| crystal | symmetry | lab value | method | remark | volume per atom [A^3/atom] |
|---|---|---|---|---|---|
| CaTiIr2Ge | I-4m2 | - | r2SCAN+D3(BJ)+SOC | - | 18.2 |
| Cr12GaSn2 | I4/m | - | r²SCAN | - | 12.6 |
| Pd3In | P6_3/mmc | - | MACE-MPA-0 (machine-learned potential) | - | 16.6 |
| CSi3 | Pmmn | - | r²SCAN | - | 14.8 |
| ZnSn4 | Ccce | - | PET-OMat-S (machine-learned potential) | - | 25.9 |
| Ta3NbPt12 | Fmm2 | - | GGA-PBEsol | - | 15.4 |
| Ga4PAs2Bi | P-4m2 | - | GFN1-xTB (tight binding) | - | 26.6 |
| In3AlGa2N5As | Cm | - | GGA-PBEsol | - | 14.8 |
| high tridymite (SiO2) | - | volume = 15.23 Å³/atom (diffraction) | SevenNet-l3i5+D3(BJ) (machine-learned potential) | - | 17.2 |
| FrCsAu6Se4 | C2/m | - | r²SCAN | - | 31.9 |
| Hf3Ru3Ge2Si | P-62m | - | HSE | - | 15.8 |
| TiAl5 | Cmmm | - | PET-OMAD-S (machine-learned potential) | - | 15.7 |
| MnCr3Ga2 | Amm2 | - | GGA-PBEsol | - | 11.9 |
| Cr2WPt | Ama2 | - | SevenNet-0 (machine-learned potential) | - | 14.0 |
| Sr2MgRhO6 | I4/m | - | GGA-PBEsol | not the ground state; doubtful | 12.0 |
| CaMgPH | P4/nmm | - | HSE | - | 17.5 |
| HfTiZrS3Se3 | R3 | - | rev-vdW-DF2 | - | 22.5 |
| ScAu8Ag2 | C2/m | - | PET-MAD-S 1.6 (machine-learned potential) | - | 17.8 |
| RbLiSnBr3Cl3 | P1 | - | GGA-PBEsol | - | 31.8 |
| HfZr3Si8 | Cm | - | PET-OMAD-S (machine-learned potential) | - | 16.2 |
| Rh4BiP3S4 | R3 | - | r²SCAN | - | 16.4 |
| La2SnO5 | Pbam | - | r2SCAN+rVV10 | - | 13.5 |
| ε-Cu3Sn | Pmmn | volume = 14.05 Å³/atom (diffraction) | PET-OMAD-S (machine-learned potential) | - | 13.8 |
| Zr2RuGe2 | P4/mbm | - | GGA-PBEsol | - | 17.1 |